compound & space group & system & functional & remark & result & experimental value \\
\hline
Rb₂TeCl₄Br₂ & I4/mmm & -0.8% uniaxial strain along [110] & PBEsol & - & hole effective mass (harmonic mean over directions) 1.255 m₀; energy difference ΔE with respect to the unstrained lattice 0.168 meV atom⁻¹; uniaxial stress σ (positive in tension) -0.115 GPa & - \\
FeCu₉Zn₂ & P4/mmm & - & r²SCAN & - & magnetization M 0.27 μB per atom & - \\
Rh5Mn & P-3m1 & - & PBEsol & without LO-TO splitting & highest-frequency Γ mode without LO–TO splitting 292 cm-1 & - \\
rock-salt GaN & - & - & GFN1-xTB (tight binding) & - & average volume per atom 11.0 Å³ per atom & GaN (P63mc): volume = 11.52 Å³/atom (diffraction) \\
Zr₃Se₂Te₄ & P3̄m1 & - & optB88-vdW & - & N(E) within ~0.2 eV of EF 0.295 states/eV per atom; polycrystalline shear modulus in the Voigt-Reuss-Hill approximation 18.97 GPa; Young's modulus (Voigt–Reuss–Hill average) 46.73 GPa; stiffness matrix element C11 82.17 GPa; stiffness matrix element C12 17.73 GPa; stiffness matrix element C13 11.62 GPa & - \\
Li2SiTeO6 & R3 & - & HSE06 & - & average volume per atom 9.9 Å³ per atom & - \\
C₃NH₅I & - & two-dimensional structure, on the lattice of C3NH5Br & HSEsol & - & calculated Eg (direct) 4.761 eV & - \\
Sc4ZrAg & P4/mmm & - & rev-vdW-DF2 & doubtful: it includes the strain energy of another functional's geometry & E_f -0.06 eV atom⁻¹ & - \\
MgCdHg₂Te₄ & R3m & - & PBEsol & - & E_f -0.37 eV atom⁻¹ & - \\
Hf₅Ti₃Cr₆ & Pm & - & r²SCAN & - & E_f 0.24 eV atom⁻¹ & - \\
Si-VII & - & - & r²SCAN & - & N(E) within ~0.4 eV of EF 0.368 states/eV per atom & - \\
Sc₂GeBr₂ & R3̄m & - & rev-vdW-DF2 & - & average volume per atom 24.4 Å³ per atom & - \\
Ta₈Nb₃ & C2/m & at 3 GPa & CHGNet 0.3.0 (machine-learned potential) & - & average volume per atom 18.1 Å³ per atom & - \\
Ge₂Bi₂Se₅ & - & two-dimensional structure, -0.5% biaxial strain in its plane & TPSS & doubtful & hole effective mass (harmonic mean over directions) 0.923 m₀ & - \\
gamma-Ni₂SiO₄ & - & +2% biaxial strain in the (001) plane & rigid-ion Morse (force field) & - & average volume per atom 9.7 Å³ per atom & unstrained Ni2SiO4 (Fd-3m): volume = 9.30 Å³/atom (293 K, diffraction) \\
O & P42/mnm & at 3 GPa & ωB97X & - & magnetization M 1.00 μB per atom & - \\